| compound | symmetry | case | functional | remark | result | measured |
|---|---|---|---|---|---|---|
| NdAu2Si2 | I4/mmm | - | rSCAN | not the ground state | net moment 0.65 μB/atom | - |
| Ge2 Hf1 N4 | Pm | +4.5% biaxial strain in the (010) plane | DFT (PBEsol) | - | calculated smallest direct gap 0.971 eV | - |
| Nb1 S1 Se1 | P-6m2 | P-6m2 order with 35% unlike pairs | PBE+D3(BJ) | doubtful | density of states within about 0.4 eV of the Fermi level 0.694 states/eV per atom | - |
| Hg1 S1 Se1 Zn1 | R3m | +3% biaxial strain in the (0001) plane, other dimensions held | CHGNet 0.3.0 (machine-learned potential) | - | energy relative to the unstrained cell 10.95 meV/atom; mean in-plane stress, positive in tension 2.253 GPa | - |
| VNbO4 | Pmma | +3% uniaxial strain along [010] | DFT-LDA | - | calculated band gap 0.00 eV | - |
| Br1 I1 N2 Ti2 | Pmm2 | - | PBEsol+U | doubtful: so small a gap may close between the k-points | calculated band gap 0.05 eV | - |
| rock-salt BaSe | Fm-3m | at 1.5 GPa | DFT (PBEsol) | - | volume 34.2 Å³/atom | BaSe (Fm-3m) at ambient pressure: volume = 35.94 Å³/atom (diffraction) |
| indium monotelluride (InTe) | - | freestanding sheet | PET-MAD-S 1.6 (machine-learned potential) | without LO-TO splitting | top optical phonon 205 cm-1 | - |
| Ba2 O6 Se1 Sr1 | Fm-3m | - | DFT (PBEsol) | - | mean electronic relative permittivity 4.183; long-wavelength refractive index (mean over directions) 2.045; birefringence (extraordinary less ordinary index) 0.000 | - |
| As1 Pd5 Tl1 | P4/mmm | -2% uniaxial strain along [100] | r2SCAN meta-GGA | - | volume 16.5 Å³/atom | - |
| Ge3 O8 Si1 | Immm | - | r2SCAN meta-GGA | - | lattice constant a 5.657 Å; lattice constant b 6.152 Å; lattice constant c 6.170 Å; density 5.785 g/cm³; mean distance to the nearest neighbour 1.827 Å | - |
| Be3 Cd3 S5 Se1 | P3m1 | +2% uniaxial strain along [0001], other dimensions held | GLLB-SC | - | mean electron mass 0.28 m_e | - |